Measurements on Si0.5Ge0.5 (alloy, amorphous) find an optical gap of 1.43 eV (film, hydrogenated a-Si,Ge:H, about 50 at.% Ge, magnetron sputtered, Tauc plot).
Q: What does GFN1-xTB (tight binding) give for a bismuth substitutional on germanium (Bi_Ge) (next to 4 Si) in trigonal GeSi in #164 (1 in 16)?
A: The calculated maximum bandgap in the neighbourhood of the Fermi energy is 0.248 eV and the calculated energy separation between the highest filled and lowest empty states is 0.000 eV.

Q: What does revPBE+D3 give for a freestanding sheet of rhombohedral BiSSbTe2 in #160 (3 layers)?
A: The cleavage energy Ecl is 0.58 J m⁻².

Task: estimate the PBE result for an antimony substitutional on selenium (Sb_Se) in hexagonal NbSe2TaTe2 in #187 (1 in 8) (remark: doubtful: it includes the strain energy of another functional's geometry).
Answer: substitution energy 1.75 eV

Task: estimate the r2SCAN result for the (100) surface plane of tetragonal C2GeSi2Sn in #119 (6.9 Å film).
Answer: DOS within ~0.2 eV of EF 0.221 states/eV per atom

Task: estimate the PBEsol result for a freestanding sheet of monoclinic HfPtS4 in #10 (1 layer) (remark: doubtful: the cell's symmetry or starting geometry may have kept it from a lower structure).
Answer: ionization energy 6.08 eV

Task: estimate the PBEsol result for a vanadium substitutional on tantalum (next to 4 Fe and 4 Ta) in cubic FeTa3 in #225 (1 in 24).
Answer: substitution energy 0.20 eV

Measurements on bulk SiO2 (P42/mnm) find an optical gap of 8.75 eV (single crystal, 290 K, optical absorption threshold).
Q: What does PBE+D4 give for the (101) surface plane of stishovite (silica) (4.5 Å film)?
A: The calculated band gap is 5.71 eV.

Q: What does LDA give for a titanium substitutional on niobium (Ti_Nb) in tetragonal BNbO4 in #141 (1 in 6)?
A: The lattice constant a is 6.164 Å, the c-axis lattice parameter is 5.435 Å, the mean distance between the dopant and its 8 nearest neighbours is 2.045 Å and the change in average atomic volume is -0.576 %.

Measurements on MgO2Zn (alloy, P63mc) find a band gap of 4.5 eV (film).
Task: estimate the PBE+D3(BJ) result for the (11-20) surface plane of rhombohedral MgO2Zn in #160 (9.7 Å film).
Answer: calculated band gap 2.04 eV

Task: estimate the r2SCAN result for the (010) surface plane of orthorhombic GeSiW in #42 (20.9 Å film).
Answer: work function Φ 4.36 eV

Q: What does optB88-vdW give for hexagonal S4TaW in #187?
A: The DOS within ~0.4 eV of EF is 0.353 states/eV per atom.

Task: estimate the PBEsol result for rhombohedral CoNiSi3V in #160 (remark: doubtful).
Answer: directional harmonic mean hole mass ⟨1/mh*⟩⁻¹ 1.523 m_e

Task: estimate the HSE06 result for tetragonal MgS2Zn in #115 (remark: doubtful: it includes the strain energy of another functional's geometry).
Answer: mixing enthalpy with respect to F-43m ZnS and F-43m MgS 9.910 meV/atom

Q: What does PET-OMat-S (machine-learned potential) give for a neutral sodium antisite on the titanium site (Na_Ti) in O3-NaO2Ti in #166 (28-atom cell, from the pure elements)?
A: The ΔEf is 0.66 eV.

Task: estimate the PBEsol result for orthorhombic Fe2PdPt in #47 (remark: without LO-TO splitting).
Answer: highest-frequency Γ mode without LO–TO splitting 245 1/cm

Q: What does PBE+D3(BJ) give for the (11-20) surface plane of trigonal NPPbZn in #156 (5.7 Å film)?
A: The work function Φ is 5.21 eV.

Q: What does PET-OMat-S (machine-learned potential) give for cubic Br3Cs4I in #221?
A: The V/N is 53.5 Å3/atom.

Q: What does r2SCAN give for trigonal Hf2SSe2Te in #156 (remark: doubtful: it includes the strain energy of another functional's geometry)?
A: The formation enthalpy is -1.46 eV per atom.

Q: What does HSE06@PBE give for a freestanding sheet of rhombohedral GaInS2 in #160 (2 layers) (remark: doubtful)?
A: The E_vac − E_CBM is 4.51 eV.

Task: estimate the MACE-MPA-0 (machine-learned potential) result for the (110) surface plane of orthorhombic Co3Pd in #47 (8.3 Å film).
Answer: surface formation energy 1.73 J m⁻²

Q: What does PET-OMat-S (machine-learned potential) give for the (100) surface plane of tetragonal CoHfNiSi2 in #129 (7.4 Å film)?
A: The surface formation energy is 2.25 J m⁻².

Task: estimate the PET-OMat-S (machine-learned potential) result for cubic CoHfSi in #216.
Answer: vL (polycrystal) 4.904 km s⁻¹, S-wave velocity of the polycrystalline material 2.485 km s⁻¹ and Debye temperature from elastic wave velocities 328.3 K

Q: What does PBE give for monoclinic LaNb2O8Y in #3?
A: The density is 5.663 g/cm^3, the average nearest-neighbour interatomic distance is 1.991 Å, the lattice constant a is 5.220 Å, the b is 5.630 Å, the c-axis lattice parameter is 5.433 Å and the lattice parameter β (conventional cell) is 95.97 deg.

Q: What does PBEsol give for the (010) surface plane of monoclinic BaSSe in #9 (4.8 Å film)?
A: The average nearest-neighbour interatomic distance is 2.498 Å, the slab thickness between the outermost nuclei is 3.577 Å and the shortest interatomic distance d_min is 2.241 Å.

Task: estimate the PBE+D3(BJ) result for a sheet of MoSeTe in Pnma (1 layer) (remark: doubtful).
Answer: DOS within ~0.2 eV of EF 0.213 states/eV per atom

Q: What does PET-OMAD-S (machine-learned potential) give for cubic C3GeSi4 in #215?
A: The mixing enthalpy with respect to F-43m SiC and F-43m SiGe is 367.8 meV/atom.

Task: estimate the revPBE result for monoclinic Al2GaO6Sc in #6 (remark: doubtful: it includes the strain energy of another functional's geometry).
Answer: formation enthalpy -2.54 eV per atom

Task: estimate the PBEsol result for the (10-10) surface plane of trigonal CrPtTe4 in #164 (13.7 Å film).
Answer: magnetic moment 0.44 μB/atom

Q: What does PBEsol give for tetragonal Al2MgS2Se2 in #109?
A: The lattice constant a is 7.372 Å and the c-axis lattice parameter is 10.48 Å.

Task: estimate the PBEsol result for the (110) surface plane of tetragonal CrCuFeNi in #99 (3.4 Å film).
Answer: surface formation energy 2.49 J m⁻²

Q: What does PBE+D3 give for the (100) surface plane of tetragonal Al2AsP in #115 (13.9 Å film) (remark: doubtful: it includes the strain energy of another functional's geometry)?
A: The surface formation energy is 0.97 J m⁻².

Task: estimate the HSE06@PBE result for the (11-20) surface plane of trigonal CdMgSSe in #156 (4.2 Å film).
Answer: ionization energy 7.01 eV